FeSi-type RuSi (P213)
functional: HSE03
calculated largest energy gap near the Fermi level: 0.812 eV
calculated HOMO-LUMO energy gap ΔE_HL: 0.812 eV
expt.: band gap 0.26 eV (electrical transport)

Cd₂HgS₃ (#156), neutral sulfur vacancy (site 2 of 6), 36-atom cell
functional: PBE+D3
calculated largest energy gap near the Fermi level: 0.945 eV
calculated HOMO-LUMO energy gap ΔE_HL: 0.945 eV

alpha-trimagnesium diantimonide
functional: TPSS
calculated largest energy gap near the Fermi level: 0.314 eV
calculated HOMO-LUMO energy gap ΔE_HL: 0.314 eV
expt.: band gap 0.82 eV (hexagonal)

ordered ZnSe₀.₅Te₀.₅ (#115), bismuth at the tellurium position, 1 in 8
functional: PBE+U
calculated largest energy gap near the Fermi level: 0.616 eV
calculated HOMO-LUMO energy gap ΔE_HL: 0.000 eV
expt.: undoped ZnSe0.5Te0.5 (alloy, F-43m): band gap 2.3 eV

ordered W₀.₅Mo₀.₅S₀.₅Te₁.₅ (#156)
functional: DFT (PBEsol)
calculated largest energy gap near the Fermi level: 0.218 eV
calculated HOMO-LUMO energy gap ΔE_HL: 0.218 eV

α-plumbous oxide
functional: HSE06@PBE
calculated largest energy gap near the Fermi level: 2.013 eV
calculated HOMO-LUMO energy gap ΔE_HL: 2.013 eV
expt.: band gap 1.9 eV (tetragonal alpha-PbO, optical measurement)

Ge3N4 (P31c)
functional: HSE06@PBE
calculated largest energy gap near the Fermi level: 3.683 eV
calculated HOMO-LUMO energy gap ΔE_HL: 3.683 eV

CuPt-ordered In₀.₅Ga₀.₅P
functional: DFT (PBE)
calculated largest energy gap near the Fermi level: 0.769 eV
calculated HOMO-LUMO energy gap ΔE_HL: 0.769 eV
expt.: band gap 1.8 eV (spontaneously ordered sample, approximate value)

SnPtS₂Se₂ (#156)
functional: HSE06 hybrid DFT
remark: doubtful: the step to a band edge, which was taken from another method's bands, may not hold here
calculated largest energy gap near the Fermi level: 1.047 eV
calculated HOMO-LUMO energy gap ΔE_HL: 1.047 eV

β-NaFeO2-type magnesium silicon nitride
functional: r2SCAN meta-GGA
calculated largest energy gap near the Fermi level: 4.746 eV
calculated HOMO-LUMO energy gap ΔE_HL: 4.746 eV
expt.: band gap 5.6 eV (wurtzite-type superstructure, orthorhombic, powder, X-ray absorption and emission spectroscopy)

MoSeTe (#187), neutral selenium-on-tellurium antisite, 24-atom cell
functional: PBE0@PBE
remark: doubtful: the step to a band edge, which was taken from another method's bands, may not hold here
calculated largest energy gap near the Fermi level: 1.745 eV
calculated HOMO-LUMO energy gap ΔE_HL: 1.745 eV

TiSiC₂ (#186)
functional: r2SCAN0
calculated largest energy gap near the Fermi level: 2.904 eV
calculated HOMO-LUMO energy gap ΔE_HL: 2.904 eV

arsenic(III) selenide (#12), neutral selenium vacancy (site 1 of 3), 30-atom cell
functional: PBE+D3(BJ)
calculated largest energy gap near the Fermi level: 0.591 eV
calculated HOMO-LUMO energy gap ΔE_HL: 0.591 eV
expt.: undoped As2Se3 (amorphous): optical gap 1.76 eV (Tauc plot)

Ge2Si (I-4m2)
functional: GFN1-xTB (tight binding)
calculated largest energy gap near the Fermi level: 0.300 eV
calculated HOMO-LUMO energy gap ΔE_HL: 0.300 eV

pyrochlore Y₂Mn₂O₇, neutral manganese vacancy, 44-atom cell
functional: r2SCAN+rVV10
calculated largest energy gap near the Fermi level: 1.140 eV
calculated HOMO-LUMO energy gap ΔE_HL: 0.000 eV

Mo4Se4TeS3 (Cm)
functional: HSE06 hybrid DFT
calculated largest energy gap near the Fermi level: 1.123 eV
calculated HOMO-LUMO energy gap ΔE_HL: 1.123 eV

macedonite (lead titanium oxide)
functional: PBE0
calculated largest energy gap near the Fermi level: 3.638 eV
calculated HOMO-LUMO energy gap ΔE_HL: 3.638 eV

ordered Sc₀.₂₅In₀.₂₅Al₀.₅N (#160), neutral indium-on-scandium antisite, 32-atom cell
functional: MS2
calculated largest energy gap near the Fermi level: 2.144 eV
calculated HOMO-LUMO energy gap ΔE_HL: 2.144 eV

TiSi₂O₆ (#21)
functional: r2SCAN meta-GGA
calculated largest energy gap near the Fermi level: 4.732 eV
calculated HOMO-LUMO energy gap ΔE_HL: 4.732 eV

BN (Fmm2)
functional: PBE0@PBE
calculated largest energy gap near the Fermi level: 5.394 eV
calculated HOMO-LUMO energy gap ΔE_HL: 5.394 eV
expt.: BN (phase not stated): band gap 6.4 eV (300 K, indirect)

ordered Si₀.₅Ge₁.₅N₂O (#1), neutral native oxygen interstitial, 30-atom cell
functional: HSE06@PBE
calculated largest energy gap near the Fermi level: 4.641 eV
calculated HOMO-LUMO energy gap ΔE_HL: 4.641 eV

ordered ZnS₀.₅Se₀.₅ (#115), neutral selenium-on-sulfur antisite, under +3% of biaxial strain in the (001) plane, 32-atom cell
functional: DFT-LDA
calculated largest energy gap near the Fermi level: 1.008 eV
calculated HOMO-LUMO energy gap ΔE_HL: 1.008 eV

WMoSe4 (P-6m2), neutral W-on-Mo antisite, 24-atom cell
functional: DFT-LDA
calculated largest energy gap near the Fermi level: 0.811 eV
calculated HOMO-LUMO energy gap ΔE_HL: 0.811 eV
expt.: Mo0.5W0.5Se2 (monolayer, P63/mmc): optical gap 1.57 eV (monolayer, 300 K, photoluminescence)

GeSi₂N₄ (#6)
functional: HSE06+D3(BJ)
calculated largest energy gap near the Fermi level: 5.074 eV
calculated HOMO-LUMO energy gap ΔE_HL: 5.074 eV

ordered In₀.₅GaAl₀.₅O₃ (#146), neutral aluminum-on-indium antisite, 40-atom cell
functional: AM05
calculated largest energy gap near the Fermi level: 2.718 eV
calculated HOMO-LUMO energy gap ΔE_HL: 2.718 eV

SiC₃ (#160), neutral carbon-on-silicon antisite, under -0.75% of biaxial strain in the (0001) plane ({111} on the underlying cubic axes), 28-atom cell
functional: DFT (PBEsol)
calculated largest energy gap near the Fermi level: 1.466 eV
calculated HOMO-LUMO energy gap ΔE_HL: 1.466 eV

ordered Al₀.₅Ga₀.₅H₃ (#74)
functional: DFT-LDA
calculated largest energy gap near the Fermi level: 0.677 eV
calculated HOMO-LUMO energy gap ΔE_HL: 0.677 eV

CaBi₂O₄ (#74), germanium at the bismuth position (4-fold site), 1 in 8
functional: r2SCAN meta-GGA
calculated largest energy gap near the Fermi level: 2.082 eV
calculated HOMO-LUMO energy gap ΔE_HL: 0.000 eV

chromic anhydride (#40), molybdenum at the chromium position, 1 in 8
functional: PBE+D3(BJ)
calculated largest energy gap near the Fermi level: 1.938 eV
calculated HOMO-LUMO energy gap ΔE_HL: 1.938 eV
expt.: undoped CrO3 (Ama2): band gap 2.0 eV

zinc-blende Si₀.₅Ge₀.₅, neutral germanium-on-silicon antisite, 32-atom cell
functional: HSE06@PBE
calculated largest energy gap near the Fermi level: 1.096 eV
calculated HOMO-LUMO energy gap ΔE_HL: 1.096 eV
expt.: Si0.5Ge0.5 (alloy, amorphous): optical gap 1.45 eV (film, hydrogenated a-Si,Ge:H, about 50 at.% Ge, glow discharge, Tauc plot)

cubic CsO₄Cl, neutral oxygen vacancy, 24-atom cell
functional: HSE06@PBE
calculated largest energy gap near the Fermi level: 6.432 eV
calculated HOMO-LUMO energy gap ΔE_HL: 6.432 eV

ordered Hf₀.₅Zr₀.₅O₂ (#115), neutral oxygen vacancy (next to 2 Zr), under -1% of biaxial strain in the (001) plane, 24-atom cell
functional: HSE06@PBE
calculated largest energy gap near the Fermi level: 3.666 eV
calculated HOMO-LUMO energy gap ΔE_HL: 2.088 eV